First-principles data

## barium vanadium antimonide BaVSb2 in I4/mmm, tetragonal
GGA-PBEsol results
ΔEf: -0.46 eV/atom

## sodium zinc antimonide Na6ZnSb2 in C2/m, monoclinic
GGA-PBE results
cell volume per atom: 28.6 Å^3/atom

## Cu4PAs in P4mm, tetragonal
LDA results
DOS within ~0.2 eV of EF: 0.322 states/eV per atom

## scandium oxide Sc2O3 in C2/m, monoclinic, at 4 GPa
r²SCAN results
cell volume per atom: 11.8 Å^3/atom
observed: Sc2O3 (Ia-3) at ambient pressure: volume 11.96 Å³/atom (diffraction)

## α-BeO, +3.6% biaxial strain in the (0001) plane
GGA-PBE results
E_strain: 25.93 meV per atom
mean in-plane stress σ∥ (positive = tensile): 15.65 GPa

## cobalt nickel silicide CoNi4Si10 in I4/m, tetragonal, +1% biaxial strain in the (001) plane
r²SCAN results
remark: doubtful
E_strain: 1.620 meV per atom

## cadmium indium tin oxide Cd3In2SnO8 in Cm, monoclinic
GGA-PBEsol results
shortest center-to-vertex distance in the Cd coordination polyhedron: 2.144 Å
longest Cd–X distance (X = first-shell neighbor): 2.267 Å

## Rb2TaNbO6 in P4/mmm
GGA-PBE results
ΔEf: -2.51 eV/atom

## CdAu2GeSe4 in I-42m, tetragonal
SevenNet-l3i5+D3(BJ) (machine-learned potential) results
lowest optical-branch frequency at the BZ center (negative for an imaginary mode): -37.19 1/cm

## Al3SbAs2 in P3m1, trigonal
GGA-PBE results
lattice constant a: 4.171 Å
c-axis lattice parameter: 10.23 Å
density ρ: 3.797 g cm⁻³
mean nearest-neighbour distance: 2.515 Å
shortest center-to-vertex distance in the Al coordination polyhedron: 2.484 Å
longest Al–X distance (X = first-shell neighbor): 2.684 Å

## Ga3Al2N2Sb3 in Imm2
GGA-PBEsol results
ΔEf: -0.11 eV/atom

## scandium gallium aluminum nitride ScGaAl2N4 in Pm, monoclinic, +1.6% biaxial strain in the (001) plane, other dimensions held
GGA-PBE results
electron effective mass m*: 0.29 m_0

## V2Al5 intermetallic in P4/mbm, tetragonal, +1% biaxial strain in the (001) plane
PET-MAD-S 1.6 (machine-learned potential) results
cell volume per atom: 15.6 Å^3/atom

## tungsten vanadium nitride W2VN3 in C2/m, monoclinic
LDA (VWN) results
magnetic moment per atom: 0.00 μ_B/atom

## VOBr, sheet
r²SCAN+rVV10 results
ionization potential: 5.55 eV

## kieserite (MgH2SO5)
GGA-PBE results
calculated minimum direct band gap: 5.719 eV